Calculated properties

When cubic CsPbBr3 ((111)-plane biaxial strain: -1%) is calculated with HSE, the calculated minimum direct energy gap is 2.282 eV.
When Ga2AlAs3 in Imm2 is calculated with B3LYP, the calculated minimum direct energy gap is 2.020 eV.
When MgSnO3 in R3c (uniaxial strain ∥ [0001]: -3%, transverse dimensions constant) is calculated with GGA-PBE, the calculated minimum direct energy gap is 2.771 eV.
We ran DFT-LDA on InGa3N4 in P-4m2 ((001) biaxial strain, ε∥ = +2.4%, ε⊥ = 0) and found that its calculated minimum direct energy gap is 0.683 eV. In the lab, In0.25Ga0.75N (alloy, wurtzite, P63mc) shows a band gap of 2.71 eV (film, spectroscopic ellipsometry).
When SrSc2B2O7 in R32 (lattice fixed to that of BaSc2B2O7) is calculated with HSE, the calculated minimum direct energy gap is 5.875 eV.
We ran LAK on SiGe5N8 in Pm (-3% biaxial strain in the (001) plane) and found that its calculated minimum direct energy gap is 3.563 eV.
We ran GW (G0W0@PBE) on matlockite-type SrFCl in P4/nmm and found that its calculated minimum direct energy gap is 8.736 eV.
We ran PBE0@PBE on MoWO6 in P4mm ((001) biaxial strain, ε∥ = -2.4%, ε⊥ = 0) and found that its calculated minimum direct energy gap is 2.355 eV.
When ZnIn2S4 in I-4 is calculated with HSE06@PBE, the calculated minimum direct energy gap is 2.574 eV. Experiment gives ZnIn2S4 (hexagonal, P63mc) a band gap of 2.4 eV (powder, UV-vis diffuse reflectance).
When GeBiSb3Te7 in P3m1 is calculated with PBE0@PBE (remark: doubtful: the step to a band edge, which was taken from another method's bands, may not hold here), the calculated minimum direct energy gap is 0.816 eV.
When Mg2Zn2SeTe3 in Pm ((001)-plane biaxial strain: +1%) is calculated with GGA-PBEsol, the calculated minimum direct energy gap is 0.747 eV.
When K2BiNbO6 in Fm-3m (on the lattice of K2TaNbO6) is calculated with HSE06@PBE, the calculated minimum direct energy gap is 3.011 eV.
We ran GGA-PBEsol on a sheet of Zn2NBr (ε_biax = -2% in plane) and found that its calculated minimum direct energy gap is 0.555 eV.
We ran WC on ZrTiO4 in P-4m2 and found that its calculated minimum direct energy gap is 2.401 eV. As measured, ZrTiO4 (alloy, Pbcn) has a band gap of 3.65 eV (diffuse reflectance at room temperature).
When RbOH in Cmcm ((001) biaxial strain, ε∥ = +2%, ε⊥ = 0) is calculated with PBE0@PBE, the calculated minimum direct energy gap is 5.281 eV.
We ran GGA-PBEsol on NaLaSn2O6 in Fm-3m and found that its calculated minimum direct energy gap is 0.991 eV.